Simulation summary

Q: What does DFT-r2SCAN give for DyPtAl [Pnma]?
A: The worst-axis resistivity scaling figure of merit ρ0 × λ is 26.0 ×10⁻¹⁶ Ω m².

Q: What does r2SCAN+rVV10 shifted to the HSE06 gap give for CaMgBr4 [C2/m]?
A: The optical absorption edge at 1 μm⁻¹ (direct transitions only) is 5.45 eV, the calculated absorption threshold measured from the band-gap energy is 0.15 eV, the optical absorption edge at 10 μm⁻¹ (direct transitions only) is 6.20 eV, the absorption coefficient at 589 nm from direct transitions is 0.00 per μm and the ideal solar cell efficiency for a 0.5 μm thick absorber with direct absorption only is 0.0 %.

Q: What does DFT-r2SCAN give for Sr3Cu2P4 [C2/m]?
A: The bare intraband plasma frequency ħω_p is 1.86 eV, the lowest bare plasma energy over all polarisations is 0.76 eV, the lowest plasmon energy is 13.82 eV, the fraction of incident sunlight absorbed by an opaque specimen is 59 %, the VLT (10 nm film) is 41 % and the hyperbolic spectral bandwidth Δ(ħω) is 0.35 eV.

Q: What does DFT-r2SCAN give for NaLaNb4O12 [I4/mmm]?
A: The number of electrons in occupied 5d states per La atom is 1.0, the VBM-referenced center of mass of the occupied La 5d partial DOS is -3.07 eV, the number of electrons in occupied 4f states per La atom is 0.2, the VBM-referenced center of mass of the occupied La 4f partial DOS is -1.91 eV, the number of electrons in occupied 4d states per Nb atom is 2.4 and the VBM-referenced center of mass of the occupied Nb 4d partial DOS is -4.06 eV.

Task: estimate the r2SCAN+U shifted to the HSE06 gap result for LaCuFeO4(O2) [P1].
Answer: n(589 nm) at 31° from the a axis 2.23, RI at 589 nm (43° from the c axis) 2.61 and 589 nm refractive index along an indicatrix axis inclined at 40° to b 2.79

Q: What does r2SCAN+rVV10 give for RbNaLiAs [R3m]?
A: The energy above hull (E_hull) is 56 meV/atom, the cohesive energy (E_coh) is 2.21 eV per atom and the ρ is 2.64 g/cm3.

Task: estimate the DFT-r2SCAN result for Sc6AuGa5 [Cmmm].
Answer: average imaginary part of the interband relative permittivity (800–2500 nm) 30

Task: estimate the DFT-r2SCAN result for PrRh6Ge4 [P-6m2].
Answer: formation energy from the elements -0.8 eV per atom

Task: estimate the DFT-r2SCAN result for RuIrGaAl [Pmmm].
Answer: reflectivity (450 nm) 40 %, reflectivity (550 nm) 37 %, reflectivity (633 nm) 31 % and reflectivity (650 nm) 30 %

Task: estimate the r2SCAN+rVV10 result for NbOBr2Cl [C2].
Answer: number of electrons in occupied 3p states per Cl atom 5.3 and VBM-referenced center of mass of the occupied Cl 3p partial DOS -2.06 eV

Q: What does r2SCAN+rVV10 give for gamma-selenium dioxide?
A: The formation energy from the elements is -0.7 eV per atom.
Measurements on SeO2 (tetragonal, P42/mbc) find a formation enthalpy of -225.1 kJ/mol (298 K).

Task: estimate the r2SCAN+rVV10 shifted to the HSE06 gap result for KPrSiSe4 [P21].
Answer: n∞ 2.33, ε_inf 5.42, refractive index at a wavelength of 589 nm 2.46, double refraction at long wavelengths 0.092, Δn at 589 nm 0.121 and Abbe number Vd 13

Q: What does r2SCAN+U+rVV10 give for TlSrMnBr5 [C2/c]?
A: The VBM-referenced center of mass of the occupied Br 4p partial DOS is -1.36 eV.

Q: What does r2SCAN + SOC give for Ba2Ca2Sb2O [I4/mmm]?
A: The VB spin splitting is 0.00 meV, the spin-splitting parameter α of the valence band is 0.00 eV Å, the spin splitting of the conduction band is 0.00 meV and the spin-splitting strength α in the conduction band is 0.00 eV Å.

Task: estimate the DFT-HSE06 result for RbTl2USe4 [P2/m].
Answer: calculated electronic band gap 1.1 eV

Q: What does r2SCAN+rVV10 give for C24H24N2O2 [P-1]?
A: The mean Bader effective charge QB of C is 0.17 e, the mean Bader effective charge QB of H is 0.03 e, the mean Bader effective charge QB of O is -1.14 e and the mean Bader effective charge QB of N is -1.25 e.

Q: What does r2SCAN + SOC give for MnCo3 [I4/mmm]?
A: The MAE/V is -0.28 MJ/m³, the magnetocrystalline energy is -0.020 meV per magnetic atom and the spin magnetization μ₀M is 2.29 T.
Experimentally, Co0.75Mn0.25 (alloy, Fm-3m) has a saturation moment per atom of 0.5 μB (magnetisation).

Q: What does DFT-r2SCAN give for MgZr6Rh5 [Immm]?
A: The average Bader volume per Mg atom is 5.8 Å3, the average Bader volume per Zr atom is 14.8 Å3 and the average Bader volume per Rh atom is 25.0 Å3.

Task: estimate the DFT-r2SCAN result for Mg8ZnGa2 [Immm].
Answer: average Bader volume per Mg atom 8.7 Å3, average Bader volume per Zn atom 52.5 Å3 and average Bader volume per Ga atom 49.5 Å3

Q: What does DFT-r2SCAN give for CeHTe [P-6m2]?
A: The principal component of the electric field gradient at the hydrogen site is -0.33 ×10²¹ V/m², the EFG asymmetry parameter η at the H site is 0.03, the magnitude of CQ(H) is 0.023 MHz, the maximum hydrogen nuclear quadrupole resonance (NQR) frequency is 0.017 MHz, the principal component of the electric field gradient at the tellurium site is 6.46 ×10²¹ V/m² and the EFG asymmetry parameter η at the Te site is 0.06.

Task: estimate the r2SCAN+U result for melilite-type Ba2FeGe2O7.
Answer: number of electrons in occupied 5p states per Ba atom 5.9, VBM-referenced center of mass of the occupied Ba 5p partial DOS -12.30 eV, number of electrons in occupied 3d states per Fe atom 6.2, VBM-referenced center of mass of the occupied Fe 3d partial DOS -3.40 eV, number of electrons in occupied 4s states per Ge atom 0.5 and VBM-referenced center of mass of the occupied Ge 4s partial DOS -8.60 eV

Task: estimate the r2SCAN+rVV10 shifted to the HSE06 gap result for K2YNpSe4 [P2/m].
Answer: calculated absorption threshold measured from the band-gap energy 0.03 eV, optical absorption edge at 10 μm⁻¹ (direct transitions only) 2.35 eV, absorption coefficient at 589 nm from direct transitions 6.9 per μm and ideal solar cell efficiency for a 0.5 μm thick absorber with direct absorption only 28.9 %

Task: estimate the DFT-r2SCAN result for Sc3Ni2Ir [P-3m1].
Answer: average Bader volume per Sc atom 10.4 Å3, average Bader volume per Ni atom 19.1 Å3 and average Bader volume per Ir atom 26.8 Å3

Q: What does DFT-r2SCAN give for Au2Zn3Al [Cmcm]?
A: The interband part of Im ε(ω) at a photon energy of 3 eV is 18 and the interband part of Im ε(ω) at a photon energy of 5 eV is 3.9.